When cubic boron nitride is calculated with WC, the V/N is 6.0 Å³/atom. Measurements on it find a volume of 5.91 Å³/atom (diffraction).

When ordered Cd₀.₅Zn₀.₅S (P3m1) is calculated with GGA-PBEsol, the V/N is 21.8 Å³/atom.

When InNbS₄ (Cmmm) (pressure: 8 GPa) is calculated with CHGNet 0.3.0 (machine-learned potential), the V/N is 20.9 Å³/atom.

We ran GGA-PBE on rock-salt PbTe (Fm-3m) and found that its V/N is 35.4 Å³/atom. In the lab, it shows a volume of 33.60 Å³/atom (diffraction).

We ran PBE+D3(BJ) on MoReS₈Sn₂ (P3m1) (+3% equibiaxial strain in (0001)) and found that its V/N is 20.5 Å³/atom.

When Pb₃S₂Se (Immm) (uniaxial strain ε = +0.75% along [100]) is calculated with optB88-vdW, the V/N is 28.7 Å³/atom.

When GaK₂Li₃O₄ (P2₁/c) is calculated with PET-OMat-S+D3(BJ) (machine-learned potential), the V/N is 12.2 Å³/atom.

We ran r²SCAN on Al₂Ga₂GeO₈ (C2/m) and found that its V/N is 10.5 Å³/atom.

When As₂Cu₃K₃ (R3̄m) (+1.5% equibiaxial strain in (0001)) is calculated with DFT-LDA, the V/N is 22.8 Å³/atom.

We ran SevenNet-0 (machine-learned potential) on ordered Mg₀.₅Zn₀.₅O (Cm) (uniaxial strain ε = +3% along [001]) and found that its V/N is 12.4 Å³/atom.

When Al₃C₄Zr₂ (P6₃/mmc) is calculated with SevenNet-l3i5 (machine-learned potential), the V/N is 12.2 Å³/atom.

We ran MACE-MPA-0 (machine-learned potential) on MoS₈Sn₃ (R3̄m) and found that its V/N is 23.3 Å³/atom.